crystal & space group & observed & method & volume [A^3/atom] \\
\hline
C6H18SSi2 & C2/c, monoclinic & volume = 10.43 Å³/atom (100 K, diffraction) & rVV10 & 9.7 \\